We ran LAK on zinc-blende GaN in F-43m and found that its ΔE_f is -0.64 eV atom⁻¹. Measurements on GaN (P63mc) find a formation enthalpy of -130 kJ/mol (a quantity whose measured values have been debated).